K2Na4BiAs in Pmm2 | r2SCAN meta-GGA | atomic volume: 33 Å3/atom
Cd₄SSe₂Te in #121 | N12 | electron band mass: 0.07 m0
2-manganese tetraphosphide | MS0 | atomic volume: 14 Å3/atom; vs measured: volume = 14.61 Å³/atom (diffraction)
C3IN in P21/m, at 1.5 GPa | LDA+SOC | atomic volume: 17 Å3/atom
B₂PAs in #122, -4.5% strain along [110], no Poisson relaxation | r2SCAN+D3(BJ) (remark: doubtful) | static k value: 9
Cd₂Hg₂ZnSe₅ in #8 | revPBE0 | calculated direct band gap: 1.476 eV
RhNiP in #189 | r2SCAN meta-GGA | N(E) within ~0.2 eV of E_F: 0.431 states/eV per atom
Rh2Cu3 in R-3m, +0.5% biaxial strain in the (0001) plane | DFT (PBEsol) | N(E) within ~0.2 eV of E_F: 0.865 states/eV per atom | energy relative to the unstrained structure: 0.883 meV/atom | mean in-plane normal stress in the tension-positive convention: 2.026 GPa
ZrPdAuSn in #216 | HSE12s (remark: without LO-TO splitting) | highest Γ-point phonon frequency: 150 cm-1
FrAtBrCl in #160 | r2SCAN meta-GGA | frequency of the highest optical mode at Γ in the computed cell: 232.6 cm-1
La₂Cr₂O₃S₂ in #139 | r2SCAN meta-GGA (remark: not the ground state; without LO-TO splitting) | highest Γ-point phonon frequency: 472 cm-1
AgCu₂AsTe₄ in #121 | PET-MAD-S 1.6 (machine-learned potential) (remark: without LO-TO splitting) | highest Γ-point phonon frequency: 188 cm-1
GeBiTe₃ in #148 | r2SCAN+D3(BJ) (remark: without LO-TO splitting) | highest Γ-point phonon frequency: 289 cm-1
TaWN2 in Cmc21 | PET-OMAD-S (machine-learned potential) | atomic volume: 10 Å3/atom
BaPt₃B₂ in #191 | r2SCAN+SOC | atomic volume: 15 Å3/atom
Cu2CdSnSe3Te in Cm, -1.5% biaxial strain in the (010) plane | DFT (PBEsol) (remark: without LO-TO splitting) | highest Γ-point phonon frequency: 222 cm-1
SrHOI in #186 | r2SCAN meta-GGA | lowest zone-centre optic mode frequency (negative when imaginary): 29.63 cm-1 | one-third of the trace of the high-frequency dielectric tensor: 3.254 | long-wavelength refractive index n_∞ averaged over polarisation directions: 1.804 | birefringence Δn (n_e − n_o): -0.005
Na₃In₂GaO₆ in #12 | SevenNet-l3i5 (machine-learned potential) | G_Hill: 41.09 GPa | isotropic Young's modulus in the Voigt–Reuss–Hill (VRH) scheme: 107.7 GPa | Hill-averaged Poisson ratio: 0.311
NaAlSnS₄ in #82 | HISS | lowest zone-centre optic mode frequency (negative when imaginary): 91.12 cm-1
LaMg in #74, with the lattice vectors of LaIn | SCAN+rVV10 | N(E) within ~0.2 eV of E_F: 0.994 states/eV per atom | average band velocity magnitude at E_F: 3.045 10⁵ m/s
CaAl2O4 in P21/m, +0.8% biaxial strain in the (001) plane | DFT (PBEsol) (remark: without LO-TO splitting) | highest Γ-point phonon frequency: 711 cm-1
infinite-layer SrCuO₂, +2.25% strain along [100], no Poisson relaxation | mBEEF | N(E) within ~0.2 eV of E_F: 0.185 states/eV per atom | average band velocity magnitude at E_F: 6.651 10⁵ m/s | energy relative to the unstrained structure: 3.828 meV/atom | uniaxial stress σ (positive in tension): 5.242 GPa
Mn₂FePb in #123 | r2SCAN meta-GGA | magnetization M: 2.6 Bohr magnetons per atom
Lu₂Ag₂Se₃S in #8, at a pressure of 2 GPa | HSE06 hybrid DFT | calculated electronic band gap: 2.6 eV